Benchmark for Co2(AsO4)Cl (P21/m)

Volume: calculated: r²SCAN 13.87 Å³/atom; GGA-PBEsol 13.43 Å³/atom; r²SCAN+U 14.1 Å³/atom; GGA-PBE 14.25 Å³/atom | expt.: 13.98 Å³/atom (diffraction)